Within N12-SX, the (11-20) facet of CsSnSbBr6 (No. 149) (3.7 Å thick) is found to have an ionization energy of 6.3 eV.

Within PET-OMat-S (machine-learned potential), SrLaCo (No. 63) is found to have a shear modulus (Hill average) of 9.69 GPa, a Young's modulus (Hill average) of 23.72 GPa, a Poisson's ratio (Hill average) of 0.224, a longitudinal speed of sound in a polycrystal of 2.424 km/s, a transverse speed of sound in a polycrystal of 1.445 km/s and an elastic Debye temperature of 146.9 K.

Zn on the Ga site (Zn_Ga) (site 1 of 4) in ordered MgGa4.5Al0.5 (No. 123) (1-in-18 replacement) was studied in GAM, where its substitution energy equals 0.3 eV.

Within HSE06, Ta3Ru3GeSi2 (No. 189) is found to have a density of states within about 0.4 eV of the Fermi level of 0.385 states/eV per atom.

The (100) surface of In5Cl3I2 (C2/m) (12.7 Å film) was studied in WC (remark: doubtful: it includes the strain energy of another functional's geometry), where its surface energy equals 0.1 J/m2.

Within GW (G0W0 from r2SCAN), Ti on the Zn site (Ti_Zn) in zinc telluride (No. 181) (1-in-12 replacement) (remark: doubtful: the run may have ended in a false, metastable or unconverged electronic or spin state) is found to have a calculated widest gap near the Fermi level of 1.051 eV and a calculated gap between filled and empty levels of 0.110 eV. Experiment gives undoped ZnTe (F-43m) a band gap of 2.39 eV (2 K).

Hf2AgCu (No. 99) was studied in GAM, where its density of states within about 0.2 eV of the Fermi level equals 0.544 states/eV per atom and its mean Fermi velocity equals 4.295 10⁵ m/s.

Within r2SCAN-L, Sr2Ni4SnAs3 (No. 115) is found to have a density of states within about 0.4 eV of the Fermi level of 0.642 states/eV per atom.

Within r2SCAN, Cu4Hg2SnPbSe8 (Imm2) is found to have a density of 6.617 g/cm³, a mean distance to the nearest neighbour of 2.467 Å, a lattice constant a of 8.293 Å, a lattice constant b of 8.427 Å, a lattice constant c of 11.59 Å and a mean distance from Sn to its 4 nearest neighbours of 2.632 Å.

Ca4In3 (No. 148) was studied in r2SCAN+D3(BJ) (remark: doubtful: it includes the strain energy of another functional's geometry), where its energy of formation equals -0.5 eV/atom.

Ba on the K site (Ba_K) (site 2 of 2) in CsK2InCl6 (No. 146) (1-in-6 replacement) was studied in mTASK, where its net spin moment of the cell equals 1 μB and its largest spin moment on one atom equals 0.447 μB.

SrMo6PS7 (P1) (close pair) was studied in PBEsol (remark: doubtful: the cells may differ in a second way, such as a distortion that only some of them made, so their differences needn't come from the stated change), where its density of states within about 0.4 eV of the Fermi level equals 0.450 states/eV per atom and its interaction energy of the pair (negative for attraction) equals -1.039 eV.

Within r2SCAN, a neutral Ge vacancy (V_Ge) (site 1 of 4) in ordered Sn0.5Ge0.5 (No. 160) (32-atom host supercell, Sn-rich regime) is found to have a defect formation energy of 1.9 eV.

The (010) facet of La2C2O (No. 15) (8.6 Å thick) was studied in r2SCAN (remark: doubtful: the gap is so narrow that the bands may be crossed or inverted), where its calculated smallest direct gap equals 0.082 eV.

I on the Te site (I_Te) in NaCl-type gallium monotelluride (1-in-16 replacement) was studied in HSE06, where its density of states within about 0.4 eV of the Fermi level equals 0.363 states/eV per atom.

Within r2SCAN, N on the C site (N_C) (site 1 of 3) in Zr4NbC5 (No. 166) (2.86% N-doped) is found to have a density of states within about 0.4 eV of the Fermi level of 0.217 states/eV per atom.

Within r2SCAN, a neutral Se vacancy (V_Se) (5-fold site) in Ca6YSe8 (No. 225) (30-site supercell) is found to have a density of states within about 0.4 eV of the Fermi level of 0.000 states/eV per atom.

Within HSE06, Se on the I site (Se_I) (next to 1 Bi, 4 I, 4 O and 4 Y) in a sheet of YBiO2I2 (1-in-8 replacement) (remark: doubtful: it includes the strain energy of another functional's geometry) is found to have a substitution energy of 1.8 eV.

Within HSE06, Rh on the Pd site (Rh_Pd) in LaPd2F8 (No. 12) (1-in-6 replacement) (remark: doubtful: the cells may be in different spin or electronic states, so their differences needn't come from the stated change) is found to have a density of states within about 0.4 eV of the Fermi level of 0.001 states/eV per atom.

Within r2SCAN, Zn on the Li site (Zn_Li) (3-fold site) in Li2TiTeO6 (No. 146) (1-in-8 replacement) is found to have a calculated widest gap near the Fermi level of 2.825 eV and a calculated gap between filled and empty levels of 0.000 eV. Measurements on undoped Li2TiTeO6 (Pnn2) find a band gap of 3.67 eV.

Within PBEsol, WRuNiSi3 (No. 160) is found to have a volume of 15 Å³/atom.

Within optB88-vdW, Cd on the Au site (Cd_Au) in ZrAu2Ga (No. 225) (1-in-16 replacement) (remark: doubtful: it includes the strain energy of another functional's geometry) is found to have a substitution energy of 1.0 eV.

The (100) facet of Cu2InGaSe2Te2 (No. 5) (8.8 Å thick) was studied in HISS+SOC, where its ionization energy equals 5.4 eV.

The (110) facet of Zr2FeIn (No. 123) (8.9 Å thick) was studied in PBEsol, where its work function equals 4.1 eV.

Within MACE-MPA-0 (machine-learned potential), Rb2TlBr3 (No. 71) is found to have a volume of 42 Å³/atom.

The (110) facet of Ta5W4Cu (No. 123) (9.1 Å thick) was studied in r2SCAN, where its work function equals 4.8 eV.

A neutral interstitial Cu atom (Cu_i) in MnGeCl4 (No. 12) (36-atom cell, μi = μi(pure element)) was studied in HSE06 (remark: doubtful: it includes the strain energy of another functional's geometry), where its defect formation energy equals 2.9 eV.

Within r2SCAN, a Ni substitutional (Ni_Ag) (site 1 of 2) in 4H-metallic silver (1-in-36 replacement) is found to have a mean distance from the doped site to its 12 nearest neighbours of 2.840 Å and a change in volume per atom of -1.149 %.

Pd on the Si site (Pd_Si) in dihafnium silicide (No. 140) (1-in-8 replacement) was studied in rMS-RPBEl, where its density of states within about 0.4 eV of the Fermi level equals 0.640 states/eV per atom.

A neutral Cu vacancy (V_Cu) (next to 3 Al, 10 Cu and 1 Ru) in RuNiCu9Al (No. 156) (36-site supercell) was studied in r2SCAN, where its density of states within about 0.4 eV of the Fermi level equals 0.640 states/eV per atom.

MgAg2SnTeSe3 (No. 8) was studied in HSE12s, where its calculated band gap equals 1.0 eV.

NiPt7Al4 (No. 6) was studied in EAM (force field) (remark: doubtful: it relaxed to a cell whose proportions differ from the given one's by over 8%), where its bulk modulus equals 216 GPa.